PrScO3 (Pnma) by HSE06 (remark: of the electrons alone, at long wavelengths) -> real part of the refractive index 2.07, birefringence 0.0470 [expt.: PrScO3 (Pnma): refractive index = 2.2 (film, ellipsometry at 400 nm)]
Pd2TiIn (Fm-3m) by BEEF-vdW -> E_f -0.53 eV per atom
rhombohedral Bi₂Se₃ (R-3m, #166) by rev-vdW-DF2 -> compression modulus 35 GPa [expt.: bulk modulus = 53 GPa (rhombohedral tetradymite, 300 K, high-pressure powder XRD)]
Tl₂TeBr₆ (P4/mnc, #128) by HSE06+D3 (remark: D3 may have made this false) -> a 7.313 angstrom, c 10.881 angstrom [expt.: a = 7.468 Å (X-ray powder diffraction)]
rhombohedral B4C (R-3m) by B3LYP -> mean atomic volume 7.4 Å³ per atom
ZnTe (F-43m, #216), r2SCAN+rVV10 optimized structure by r2SCAN -> clamped-ion dielectric permittivity ε(∞) 7.83 [expt.: electronic permittivity = 7.28 (300 K)]
thorianite (ThO₂) by B3LYP -> calculated bandgap 6.45 eV [expt.: band gap = 5.4 eV (fluorite (cubic), single crystal, spectroscopic ellipsometry)]
CuN₃ (I4₁/a, #88), structure from r2SCAN relaxation by an optimally tuned hybrid with spin-orbit coupling -> calculated smallest direct gap 2.96 eV [expt.: band gap = 4.17 eV]